{"formula": "hexagonal lithium zinc antimonide", "sg": "No. 186", "case": "P = 3 GPa", "xc": "DFT-r2SCAN", "effective mass of electrons [m₀]": 0.32}
{"formula": "platinum monosilicide", "sg": "No. 194", "xc": "DFT-PBEsol", "density of electronic states g(E) within roughly 0.2 eV on either side of the Fermi level [states/eV per atom]": 0.369, "average Fermi velocity [10⁵ m/s]": 8.590}
{"formula": "VMnBa2Sb4", "sg": "No. 119", "xc": "MACE-MPA-0 (machine-learned potential)", "remark": "not the ground state; without LO-TO splitting", "highest phonon wavenumber at q = 0 (without LO–TO splitting) [cm-1]": 190}
{"formula": "BaSrTi2O6", "sg": "Cm", "xc": "GLLB-SC", "calculated E_g (direct) [eV]": 4.414, "expt.": "BaSrTi2O6 (alloy, Pm-3m): smallest direct gap = 3.96 eV (film, optical transmittance)"}
{"formula": "CdZn2O3", "sg": "P3m1", "xc": "DFT-PBE", "V/N [A^3/atom]": 13.7}
{"formula": "Sn3HfO8", "sg": "No. 121", "case": "P = 10 GPa", "xc": "DFT-PBEsol", "m_h* (harmonic average over directions) [m₀]": 1.715}
{"formula": "Ni2PdIrSi4", "sg": "No. 6", "xc": "PET-OMat-S (machine-learned potential)", "G_VRH [GPa]": 78.09, "Young's modulus (Voigt–Reuss–Hill average) [GPa]": 202.9, "Poisson's ratio (Voigt–Reuss–Hill average)": 0.299, "isotropic aggregate V_P [km s⁻¹]": 5.785, "transverse acoustic velocity v_T in polycrystalline form [km s⁻¹]": 3.096, "Debye temperature Θ_D from the average sound velocity [K]": 432.8}
{"formula": "wurtzite Si0.5Ge0.5", "sg": "No. 186", "xc": "MACE-MPA-0 (machine-learned potential)", "G_VRH [GPa]": 46.44, "Young's modulus (Voigt–Reuss–Hill average) [GPa]": 116.0, "energy relative to the Cm phase [meV/atom]": 14.87}
{"formula": "cubic barium dichloride", "sg": "No. 225", "case": "+1% uniaxial deformation along [001]", "xc": "WC", "m_h* (harmonic average over directions) [m₀]": 1.149}
{"formula": "MnFeRh2", "sg": "P4/mmm", "xc": "DFT-PBEsol", "calculated band gap [eV]": 0.00}
{"formula": "ordered Sn0.2Si0.8", "sg": "No. 160", "case": "-1.2% isotropic strain within the (0001) plane", "xc": "DFT-PBEsol", "ΔE vs. the undeformed cell [meV/atom]": 3.364, "mean in-plane stress σ_∥ (positive = tensile) [GPa]": -1.984}
{"formula": "V2Cs4O7", "sg": "No. 194", "xc": "DFT-r2SCAN", "largest single-site spin moment (m_max) [μB]": 0.000}
{"formula": "SnSiO4", "sg": "Cmmm", "case": "+0.5% biaxial strain in the (010) plane", "xc": "HSE06@PBE", "calculated E_g (direct) [eV]": 3.900}
{"formula": "RuZrN2", "sg": "No. 166", "case": "-1.5% uniaxial deformation along [11-20]", "xc": "DFT-PBEsol", "V/N [A^3/atom]": 10.3}
{"formula": "NiTi3Si4", "sg": "No. 26", "case": "+0.5% isotropic strain within the (001) plane", "xc": "PET-MAD-S 1.6 (machine-learned potential)", "ΔE vs. the undeformed cell [meV/atom]": 0.507, "mean in-plane stress σ_∥ (positive = tensile) [GPa]": 1.136}
{"formula": "Al3Ag2", "sg": "No. 164", "case": "-4.5% strain along the [0001] axis, no transverse cell relaxation", "xc": "DFT (LDA)", "density of electronic states g(E) within roughly 0.2 eV on either side of the Fermi level [states/eV per atom]": 0.310}
{"formula": "simple cubic elemental tin", "xc": "LDA+SOC", "remark": "doubtful", "density of electronic states g(E) within roughly 0.2 eV on either side of the Fermi level [states/eV per atom]": 0.555, "average Fermi velocity [10⁵ m/s]": 13.31}
{"formula": "BiFeO3", "sg": "R3m", "xc": "DFT-PBEsol", "net spin moment [μ_B/atom]": 0.65, "expt.": "BiFeO3 (perovskite): saturation moment per atom = 0.01 μB (in a saturating field, 5 K, weak ferromagnetism of canted antiferromagnet, epitaxial film, SQUID magnetometry)"}
{"formula": "ordered Mg0.2Hg0.8S", "sg": "No. 82", "case": "+3% uniaxial deformation along [110]", "xc": "DFT-r2SCAN", "unit-cell parameter c [Å]": 5.766, "D_calc [g/cm^3]": 6.427, "mean NN distance [Å]": 2.512, "minimum distance from S to its nearest neighbors [Å]": 2.451, "d_max from S to its first coordination shell [Å]": 2.583, "average Poisson strain [%]": -1.203}
{"formula": "SnCO4", "sg": "No. 9", "case": "-2% isotropic strain within the (001) plane", "xc": "DFT-PBEsol", "ΔE vs. the undeformed cell [meV/atom]": 3.615, "mean in-plane stress σ_∥ (positive = tensile) [GPa]": -2.112}
{"formula": "Mo3NbAs4", "sg": "No. 6", "xc": "PW91", "remark": "doubtful: it includes the strain energy of another functional's geometry", "E_form [eV per atom]": -0.24}
{"formula": "ordered CoGe0.25Si0.75", "sg": "No. 6", "xc": "DFT-PBEsol", "density of electronic states g(E) within roughly 0.2 eV on either side of the Fermi level [states/eV per atom]": 0.603, "spin polarization around the Fermi energy [%]": -13.40, "largest single-site spin moment (m_max) [μB]": 0.211}
{"formula": "ordered MoS1.5Se0.5", "case": "sheet, -0.5% in-plane biaxial strain", "xc": "HSE06@PBE", "remark": "doubtful", "electron affinity [eV]": 3.35}
{"formula": "Al5C3P", "sg": "P63mc", "xc": "DFT-PBEsol", "density of electronic states g(E) within roughly 0.4 eV on either side of the Fermi level [states/eV per atom]": 0.073}